Simulation summary

PBEsol gives Pd2AlGa (P4/mmm, No. 123) a volume per atom of 14 Å^3/atom.

LDA predicts that In2Al3GaAs4P2 (Cm) (at 3 GPa) has a volume per atom of 22 Å^3/atom.

HSE06 gives Nb5W3 (P4/mmm, No. 123) a volume per atom of 17 Å^3/atom.

r2SCAN-L gives IrPS (P213, No. 198) a volume per atom of 15 Å^3/atom.

r2SCAN gives GdSH (P63/mmc, No. 194) a volume per atom of 16 Å^3/atom.

PET-OMat-S (machine-learned potential) predicts that LiCuZn2 (Immm) has a volume per atom of 13 Å^3/atom.

MS2 predicts that Ni2Sn3 (P63/mmc, No. 194) has a volume per atom of 18 Å^3/atom.

PET-OMat-S (machine-learned potential) gives Ga3PSb2 (I-4m2, No. 119) (P = 1.5 GPa) a volume per atom of 26 Å^3/atom.

HSE06 gives PtGe4S2Se3 (R3m, No. 160) a volume per atom of 20 Å^3/atom.

PBEsol gives NbFeIr6 (P-6m2, No. 187) (remark: not the ground state) a volume per atom of 14 Å^3/atom.

r2SCAN gives SrLaAl2Si2 (P-3m1, No. 164) a volume per atom of 24 Å^3/atom.

PBEsol gives Ca2FeO3 (Immm, No. 71) (remark: not the ground state; doubtful: it relaxed to a cell whose proportions differ from the given one's by over 8%) a volume per atom of 12 Å^3/atom.

PBEsol predicts that Sr2Ru4Ge2AsP (Amm2, No. 38) (under biaxial strain of -2% in the (100) plane) has a volume per atom of 18 Å^3/atom.

PBEsol+D3 gives Ga2Al2S2TeSe3 (P1, No. 1) a volume per atom of 24 Å^3/atom.

HSE06 gives MnFeB2 (Amm2, No. 38) a volume per atom of 9 Å^3/atom.

r2SCAN predicts that RbMg4Sb3 (P4/mmm, No. 123) (P = 2 GPa) has a volume per atom of 29 Å^3/atom.

r2SCAN gives alpha-elemental tin (Fd-3m, No. 227) a volume per atom of 35 Å^3/atom. Experimentally, it has a volume of 34.19 Å³/atom (diffraction).

PET-OMAD-S (machine-learned potential) predicts that In2Te (Cmcm) (+1% biaxial strain in the (100) plane) has a volume per atom of 29 Å^3/atom.

r2SCAN predicts that ScZrV2Sb2 (I4mm, No. 107) has a volume per atom of 19 Å^3/atom.

HSE06 predicts that V2Al3 (C2/m, No. 12) (uniaxially strained by +1% along [001]) has a volume per atom of 14 Å^3/atom.

PBEsol gives V3Zn6Al2Ga (C2/m) (at 2 GPa) a volume per atom of 13 Å^3/atom.

r2SCAN predicts that ScNbO4 (P21/c) has a volume per atom of 12 Å^3/atom.

SevenNet-0 (machine-learned potential) gives NbNi4Ga (C2/m, No. 12) (under biaxial strain of +1% in the (010) plane) a volume per atom of 13 Å^3/atom.

r2SCAN gives PdRh2Ga3 (P4/mmm, No. 123) a volume per atom of 14 Å^3/atom.